{"formula": "CoNi2PtSi4", "sg": "P21/m, No. 11", "xc": "SevenNet-0 (machine-learned potential)", "average volume per atom [Å³/atom]": 13}
{"formula": "GaAl4P4As", "sg": "R3m", "case": "(11-20) surface, 5.8 Å film", "xc": "GGA-PBEsol", "CBM depth below vacuum [eV]": 5.2}
{"formula": "GeSi7Ta2W2", "sg": "Cm, No. 8", "case": "neutral Si vacancy (site 4 of 7), 36 atoms per supercell, pure elements as reference", "xc": "GGA-PBEsol", "formation energy E_f [eV]": 2.8}
{"formula": "Cd4S2SeTe", "sg": "Cm", "xc": "Stillinger-Weber (force field)", "incompressibility [GPa]": 54}
{"formula": "Br2Ca2CuO2", "case": "Se incorporated on the Br sublattice in a sheet, substituted fraction x = 1/8", "xc": "GGA-PBEsol", "remark": "doubtful", "electron work function [eV]": 5.7}
{"formula": "cubic SrTiO3", "sg": "Pm-3m", "case": "Cl substituting for O, 1 in 24", "xc": "SevenNet-l3i5 (machine-learned potential)", "substitution energy [eV]": 3.6}
{"formula": "GaGe2NaO6 clinopyroxene", "xc": "GGA-PBEsol", "formation enthalpy [eV/atom]": -1.9}
{"formula": "WMoSTe3", "sg": "P3m1", "case": "neutral Te interstitial, 24-atom cell, from the pure elements", "xc": "r²SCAN", "remark": "doubtful: it includes the strain energy of another functional's geometry", "formation energy E_f [eV]": 4.5}
{"formula": "YInSc8Ga2N12", "sg": "C2/m", "xc": "r²SCAN", "formation enthalpy [eV/atom]": -1.6}
{"formula": "Ge3Sn4", "sg": "C2/m, No. 12", "xc": "optB88-vdW", "N(E) within ~0.2 eV of EF [states/eV per atom]": 0.458}
{"formula": "Mn3IrN", "sg": "Pm-3m", "case": "Pb substituting for Ir, 25% Pb", "xc": "GGA-PBEsol", "remark": "doubtful", "N(E) within ~0.4 eV of EF [states/eV per atom]": 1.158}
{"formula": "Al", "case": "slab model of the (111) surface, with a thickness of about 12 Å", "xc": "PBE+D3", "computed energy gap [eV]": 0.0}
{"formula": "InGaP2", "sg": "Cm", "case": "Hf substituting for In (site 1 of 2), 16.7% Hf", "xc": "GGA-PBEsol", "remark": "doubtful", "total spin magnetic moment of the cell [Bohr magnetons]": 0.445, "highest spin moment of any atom [Bohr magnetons]": 0.171}
{"formula": "cubic BaF2(111) surface", "case": "18.0 Å thick", "observed": "bulk BaF2 (Fm-3m): smallest direct gap 11.0 eV (far-UV reflectance)", "xc": "HSE06@PBE", "computed direct band gap [eV]": 8.096}
{"formula": "KLiNbO6Ta", "sg": "R3, No. 146", "xc": "mBJ", "harmonic average of the effective mass of holes over crystal directions [m0]": 2.041}
{"formula": "D023 Al3Hf(100) surface", "case": "9.8 Å thick", "xc": "r²SCAN", "N(E) within ~0.2 eV of EF [states/eV per atom]": 0.338}
{"formula": "HfPtS2Se2", "sg": "Pm, No. 6", "case": "two-dimensional crystal, 1 layer thick", "xc": "rev-vdW-DF2", "nearest-neighbor distance averaged over all atoms [Å]": 2.480, "distance between the outermost atomic planes [Å]": 3.304, "a-axis lattice constant [Å]": 3.647, "lattice parameter b [Å]": 5.981}
{"formula": "Nb2S3Te", "sg": "Pmn21, No. 31", "case": "two-dimensional crystal, 4-layer", "xc": "DFT-LDA", "N(E) within ~0.2 eV of EF [states/eV per atom]": 0.764}
{"formula": "ZrN", "sg": "P63/mmc", "xc": "GGA-PBE", "remark": "doubtful", "average vF [10⁵ m/s]": 4.767}
{"formula": "O4TiV(010) surface", "sg": "Pc, No. 7", "case": "13.7 Å thick", "xc": "r²SCAN", "electron work function [eV]": 5.7}
{"formula": "TiSnPtSe6", "sg": "Cm", "case": "sheet, 3 layers", "xc": "GGA-PBE", "CBM depth below vacuum [eV]": 4.9}
{"formula": "Cu4TiS4", "sg": "I-42m", "case": "(001) surface, 5.2 Å film", "xc": "MACE-MPA-0 (machine-learned potential)", "specific surface energy [J m-2]": 0.3}
{"formula": "rutile GeO2", "case": "B incorporated on the Ge sublattice, substituted fraction x = 1/8", "xc": "GGA-PBEsol", "remark": "doubtful: it includes the strain energy of another functional's geometry", "substitution energy [eV]": 1.7}
{"formula": "rhombohedral BaO3Ti", "observed": "volume 12.83 Å³/atom (diffraction)", "xc": "GGA-PBE", "average volume per atom [Å³/atom]": 13}
{"formula": "Al4As5Ga2P", "sg": "P3m1, No. 156", "case": "Si incorporated on the As sublattice (site 5 of 5), substituted fraction x = 1/15", "xc": "r²SCAN", "remark": "doubtful: it includes the strain energy of another functional's geometry", "substitution energy [eV]": 2.5}
{"formula": "Co2PdNi", "sg": "R-3m", "case": "(11-20) surface, 6.4 Å film", "xc": "GGA-PBEsol", "N(E) within ~0.2 eV of EF [states/eV per atom]": 1.313, "spin polarization near the Fermi level [%]": -64.58, "highest spin moment of any atom [Bohr magnetons]": 1.894}
{"formula": "LiNaNbO6Ta", "sg": "R3, No. 146", "xc": "DFT-LDA", "harmonic average of the effective mass of holes over crystal directions [m0]": 2.333, "isotropic shear modulus μ (Hill approximation) [GPa]": 78.78, "E_VRH [GPa]": 197.8, "elastic stiffness constant C11 [GPa]": 240.3, "elastic stiffness constant C12 [GPa]": 64.55, "elastic stiffness constant C13 [GPa]": 89.82}
{"formula": "Ni16Si7V6", "sg": "Fm-3m, No. 225", "case": "Zn incorporated on the Si sublattice (site 2 of 2), substituted fraction x = 1/7", "xc": "GGA-PBE", "substitution energy [eV]": 2.2}
{"formula": "Br3Cs2I3Zr", "sg": "R3m, No. 160", "case": "neutral Zr vacancy, 36 atoms per supercell, pure elements as reference", "xc": "DFT-LDA", "remark": "doubtful: it includes the strain energy of another functional's geometry", "formation energy E_f [eV]": 8.3}
{"formula": "bcc Fe", "sg": "Im-3m", "case": "(001) surface, 8.5 Å film", "xc": "GGA-PBEsol", "net magnetic moment μ [μB/atom]": 2.6}
{"formula": "Mo4Se3Te5", "sg": "P3m1, No. 156", "case": "In incorporated on the Mo sublattice (site 1 of 4), substituted fraction x = 1/12", "xc": "rev-vdW-DF2", "a-axis lattice constant [Å]": 3.482, "lattice parameter c [Å]": 27.37, "average bond length at the dopant site (6 nearest neighbors) [Å]": 2.880, "relative change in volume per atom [%]": 2.059}
{"formula": "orthorhombic GeNi", "xc": "PW91", "remark": "doubtful: it includes the strain energy of another functional's geometry", "formation enthalpy [eV/atom]": -0.3}